Simulation summary

[hybrid DFT (HSE06)] VAgAl2 (110) surface (space group #123), 3.9 Å thick: workfunction = 4.1 eV
[hybrid DFT (HSE06)] Nb5BGe3 (space group P63/mcm), neutral Nb vacancy (17-fold site), 36-atom cell: mean density of states in a window of roughly ±0.4 eV centred on EF = 0.372 states/eV per atom
[SG4] Ni4AgPdSn8 (space group #12) (remark: doubtful: it includes the strain energy of another functional's geometry): excess enthalpy over a mechanical mixture of R-3m Ni2AgSn4 and R-3m Ni2PdSn4 = -0.219 meV/atom
[DD-r²SCANH] GaS (space group #166), sulfur-site beryllium, 1 out of 14: calculated widest gap in the density of states around EF = 2.138 eV, calculated E_gap (HOMO-LUMO) = 2.138 eV; vs experiment: GaS (3-layer polytype, R-3m): band gap 2.55 eV (film, room-temperature photoluminescence)
[DFT (r2SCAN)] CaH2O2 (space group #164), neutral lithium in an interstitial position, 70-atom supercell: max. displacement of host atoms = 1.254 angstrom
[DFT (PBEsol)] orthorhombic Cr2B: formation enthalpy = -0.4 eV atom⁻¹
[DFT (r2SCAN)] WTiSiGe3 (100) surface (space group #5), 10.5 Å thick: surface formation energy = 1.5 J/m²
[DFT (r2SCAN)] Lu3ScCS3 (space group #38): mean density of states in a window of roughly ±0.4 eV centred on EF = 0.268 states/eV per atom, excess enthalpy over a mechanical mixture of Cmmm Sc4CS3 and Cmmm Lu4CS3 = 11.30 meV/atom
[DFT (PBEsol)] MgAl2Se4 (space group #111), aluminum-site gallium, 1 out of 8: substitutional energy = 0.7 eV
[DFT (PBEsol)] YNi4As2 (001) surface (space group #136), 9.3 Å thick: workfunction = 4.3 eV
[hybrid DFT (HSE06)] Co2Zn2Ga (100) surface (space group #127), 5.9 Å thick: calculated band-gap energy = 0.0 eV
[SevenNet-0 (machine-learned potential)] PbSnSSe (space group Cm), Te substituting for Se (next to 2 Pb and 3 Sn), 1 in 6 (remark: doubtful: it includes the strain energy of another functional's geometry): substitutional energy = 0.4 eV
[DFT (PBEsol)] UAl2 (space group #227): unit-cell parameter a = 7.614 angstrom; vs experiment: a = 7.76 Å (MgCu2 type (C15))
[HISS] TiNb2CN2 (110) surface (space group #139), 8.7 Å thick: calculated band-gap energy = 0.0 eV
[r²SCAN+SOC] Nb4ZnSi (space group P4/mcc), In substituting for Si, 1 in 4: substitutional energy = 3.1 eV
[PBEsol+U] InMnVF6 (11-20) surface (space group #149), 8.2 Å thick: magnetization M = 0.8 μB/atom
[hybrid DFT (HSE06)] YAuCuSi2 (space group I-4m2), (100) surface, 12.1 Å film: workfunction = 4.2 eV
[DFT (LDA)] YCuP (space group P-6m2), (11-20) surface, 9.7 Å film (remark: doubtful: it includes the strain energy of another functional's geometry): surface formation energy = 1.8 J/m²
[WC] Hf8Sn (space group #139): mean density of states in a window of roughly ±0.2 eV centred on EF = 1.048 states/eV per atom
[DFT (PBEsol)] BaSi2 (space group #212), silicon-site niobium, 1 out of 16: total spin magnetic moment of the cell = 3.001 Bohr magnetons, highest spin magnetic moment among all atomic sites = 1.380 Bohr magnetons
[hybrid DFT (HSE06)] BeCd3O4 (space group #31), cadmium-site bismuth (site 2 of 2), 1 out of 12 (remark: doubtful: it includes the strain energy of another functional's geometry): substitutional energy = 1.5 eV
[DFT (PBEsol)] Ba2SrS3, (100) film, about 11 Å thick ({110} on the underlying cubic axes), with Ra for the outermost Ba: EA = 1.9 eV
[rVV10] CoTeBr (space group #12), 2D sheet, thickness of 2 layers: cleavage energy = 0.4 J/m²
[SevenNet-l3i5 (machine-learned potential)] Ba3SrPt8Ge2Sb6 (space group Fmm2) (remark: doubtful: the cell and its end members may not have kept one structure): excess enthalpy over a mechanical mixture of P-4m2 Ba2Pt4GeSb3 and P-4m2 Sr2Pt4GeSb3 = -1.751 meV/atom
[MVS] Ca2SiO4 (001) surface (space group #15), 8.9 Å thick: ionization energy = 6.8 eV
[DFT (r2SCAN)] Sn2GeTe4 (space group P-1), Al substituting for Sn, 1 in 10: substitutional energy = -0.4 eV
[PET-OMat-S (machine-learned potential)] MoRu3Ni2 (010) surface (space group #38), 4.0 Å thick: surface formation energy = 2.6 J/m²
[DFT (PBEsol)] PtNi3Si4 (010) surface (space group #11), 5.1 Å thick: mean density of states in a window of roughly ±0.2 eV centred on EF = 0.447 states/eV per atom
[r²SCAN+SOC] Sc2IrAl (space group Fm-3m), neutral Sc vacancy, 32-atom cell: mean density of states in a window of roughly ±0.4 eV centred on EF = 0.491 states/eV per atom
[WC] LaB4C4 (space group #187): V/N = 13 Å³/atom
[WC] Zn2GeSiN4 (space group #121), neutral silicon-site vacancy, 40-atom supercell: calculated E_gap (HOMO-LUMO) = 0.000 eV
[MACE-MPA-0 (machine-learned potential)] RhCo5Pt2 (space group #139), neutral platinum-on-cobalt antisite defect (next to 8 Co and 4 Pt), 32 atoms per supercell, pure elements as reference: formation energy = -0.2 eV